With r²SCAN, we obtain for irarsite (IrAsS) [P213] a static relative permittivity of 16.9.
Calculations on ilmenite-type cobalt titanium trioxide with PBEsol+U yield a static relative permittivity of 22.8. When it is measured, the static permittivity is 19.5 (ceramic, at microwave frequency).
Calculations on La2Al2GeS8 [Cmc21] with r²SCAN yield a static relative permittivity of 13.7.
Calculations on SrZn(SeO3)2 [P21/c] with r²SCAN yield a static relative permittivity of 7.3.
With r²SCAN, we obtain for sodium biselenate (NaHSeO4) [P21/c] a static relative permittivity of 4.8.
With r²SCAN, we obtain for NaLuP2S6 [P-1] a static relative permittivity of 10.0.
Calculations on nabimusaite (KCa12Si4O18(SO4)2F) with r²SCAN yield a static relative permittivity of 8.9.
With r²SCAN, we obtain for Ca2GaTaO6 [P21/c] a static relative permittivity of 24.2. When Ca2GaTaO6 (complex perovskite) is measured, the static permittivity is 25 (at microwave frequency).
Calculations on ordered Ag3Ta0.5Nb0.5S4 [P-4m2] with r²SCAN and r²SCAN+rVV10 yield a static relative permittivity of 5.0.
With r²SCAN and r²SCAN+rVV10, we obtain for C4H5LiO2 [C2/c] a static relative permittivity of 3.5.
Calculations on Sr2CaAl2P4 [C2/m] with r²SCAN yield a static relative permittivity of 16.1.
Calculations on rhombohedral BiFeO3 [R3c] with PBEsol+U yield a static relative permittivity of 44.8. In the lab, it shows a static permittivity of 42 (rhombohedrally distorted perovskite, single crystal, 80 K, millimetre-wave transmission spectroscopy).